Calculated properties

When P4O10 (R3c) is measured, the formation enthalpy is -713.2 kcal/mol (hexagonal (H form), 298 K). r²SCANh predicts that hexagonal P4O10 (R3c) has a formation energy per atom of -2.10 eV per atom.
revTPSS gives orthorhombic BiO(IO3) (Pca21) a formation energy per atom of -0.77 eV per atom.
HSE06 with spin-orbit coupling predicts that triclinic Ba2B10O17 (P-1) (based on the r2SCAN crystal structure) has a computed minimum direct band gap of 7.72 eV.
HSE06 hybrid DFT predicts that rhombohedral PrAlO3 (remark: 4f levels left out) has a computed minimum direct band gap of 5.61 eV.
When In2Te3 (F-43m) is measured, the volume is 35.18 Å³/atom (diffraction). rev-vdW-DF2 predicts that In2Te3 (Imm2) has a V/N of 36.2 A^3/atom.
Experimentally, CsTa3O6(SeO3)2 (P-3m1) has a = 5.515, c = 10.571 Å (293 K, diffraction). revTPSS gives trigonal CsTa3O6(SeO3)2 (P-3m1) an a-axis length of 5.566 angstrom and a length of lattice vector c of 10.911 angstrom.
Experimentally, ZnS (F-43m) has a formation enthalpy of -1.068 eV/atom. DFT (PBE) gives zinc-blende ZnS a formation energy per atom of -0.82 eV per atom.
r²SCAN0 predicts that LiYbW2O8 (P2/c) has a site-resolved spin magnetic moment of Yb of 0.99 Bohr magnetons.